Simulation summary

HSE06 predicts that BaRb2SiSe4 in I-42m, No. 121 has a volume of 36.9 Å^3/atom.
PBEsol gives Ga5IrNb in P4/mmm, No. 123 (at 10 GPa) a volume of 15.2 Å^3/atom.
PBEsol predicts that In5GaTe8 in I-4 (at 1 GPa) has a volume of 30.1 Å^3/atom.
mBEEF gives InAg3 in I4/mmm, No. 139 (+0.8% uniaxial strain along [001]) a volume of 18.4 Å^3/atom. In experiments on unstrained InAg3 (Pm-3m), the volume is 17.79 Å³/atom (diffraction).
r2SCAN+D3(BJ) gives MoW2Se6 in P-6m2, No. 187 (+1.5% biaxial strain in the (0001) plane) a volume of 21.6 Å^3/atom.
LDA predicts that AlMn in P4/mmm, No. 123 (-0.75% uniaxial strain along [001]) has a volume of 12.2 Å^3/atom.
PET-OMat-S (machine-learned potential) predicts that Ni3Pt2CoMn2 in Amm2, No. 38 has a volume of 12.6 Å^3/atom.
r2SCAN+D3(BJ) gives C2H6Cd in P21/c, No. 14 a volume of 10.0 Å^3/atom. In the lab, it shows a volume of 11.16 Å³/atom (150 K, diffraction).
HSE06 predicts that ZnCo2RuSc4 in R-3m, No. 166 has a volume of 16.1 Å^3/atom.
PBEsol gives Ca3AsClBr2 in P4/mmm, No. 123 a volume of 28.0 Å^3/atom.
rVV10 predicts that C8H16N2O8S2 in P-1, No. 2 (at 6 GPa) (remark: doubtful: the cell isn't fully relaxed) has a volume of 7.7 Å^3/atom. In the lab, C8H16N2O8S2 (P-1) at ambient pressure shows a volume of 9.32 Å³/atom (295 K, diffraction).
optB86b-vdW gives Mg4Se2I3Br in Cm a volume of 27.4 Å^3/atom.
r²SCAN gives CoNi2Ga in P4/mmm a volume of 11.3 Å^3/atom.
Stillinger-Weber (force field) predicts that wurtzite HgTe has a volume of 33.7 Å^3/atom. In experiments on HgTe (F-43m), the volume is 33.85 Å³/atom (diffraction).
PET-MAD-S 1.6 (machine-learned potential) gives Mo4Al2Nb3 in P-3m1, No. 164 (-4.5% uniaxial strain along [1-100]) a volume of 16.0 Å^3/atom.
PET-MAD-S 1.6 (machine-learned potential) gives ordered Hf0.5Ti0.5Rh3 in P4/mmm, No. 123 (-1.2% biaxial strain in the (001) plane) a volume of 14.4 Å^3/atom.
PBEsol gives AlBN2 in P-4m2, No. 115 (+3% biaxial strain in the (110) plane) a volume of 8.3 Å^3/atom.
HSE06 gives CuAu-type InCuS2 (-1.6% biaxial strain in the (001) plane) a volume of 21.2 Å^3/atom. Measurements on unstrained InCuS2 (I-42d) find a volume of 21.22 Å³/atom (diffraction).
r²SCAN predicts that Li2IrHg in I4/mmm, No. 139 has a volume of 14.6 Å^3/atom.
SevenNet-l3i5 (machine-learned potential) predicts that Zr6RuGa2 in P-62m has a volume of 20.7 Å^3/atom.
PBEsol predicts that InPd3 in Pm-3m, No. 221 (-0.8% uniaxial strain along [111]) has a volume of 15.6 Å^3/atom.
MACE-MPA-0 (machine-learned potential) predicts that SnCu6O8 in Fm-3m, No. 225 (at 3 GPa) has a volume of 13.1 Å^3/atom.
HSE06+D3 predicts that CTe2 in Pbcn, No. 60 (-1.6% biaxial strain in the (001) plane) has a volume of 37.8 Å^3/atom.
PBEsol predicts that BiTh in R-3m, No. 166 (+1% uniaxial strain along [0001]) has a volume of 29.9 Å^3/atom.
BEEF-vdW predicts that Ga2Au2Pd3 in C2/m, No. 12 has a volume of 17.1 Å^3/atom.
mBEEF predicts that AgGdOSe in P4/nmm, No. 129 (+4.5% biaxial strain in the (001) plane) has a volume of 19.5 Å^3/atom.
PBEsol predicts that ZnCd2Mg3Te6 in P-4m2, No. 115 (+0.5% uniaxial strain along [001]) has a volume of 32.6 Å^3/atom.
MACE-MPA-0 (machine-learned potential) gives InCoFeTi in F-43m, No. 216 a volume of 14.2 Å^3/atom.
HSE06 predicts that tetragonal CaTiO3 in I4/mcm (-1.5% uniaxial strain along [001]) has a volume of 11.1 Å^3/atom. Experiment gives unstrained CaTiO3 (I4/mcm) a volume of 11.76 Å³/atom (298 K, diffraction).
vdW-DF2 predicts that ε-O in C2/m (at 6 GPa) has a volume of 10.2 Å^3/atom.
LAK predicts that TlCs2Cl5 in I4mm, No. 107 (+0.75% uniaxial strain along [110]) has a volume of 36.3 Å^3/atom. Measurements on unstrained TlCs2Cl5 (Pnma) find a volume of 32.49 Å³/atom (diffraction).
HISS predicts that Ni6CoZr in P4/mmm, No. 123 has a volume of 12.2 Å^3/atom.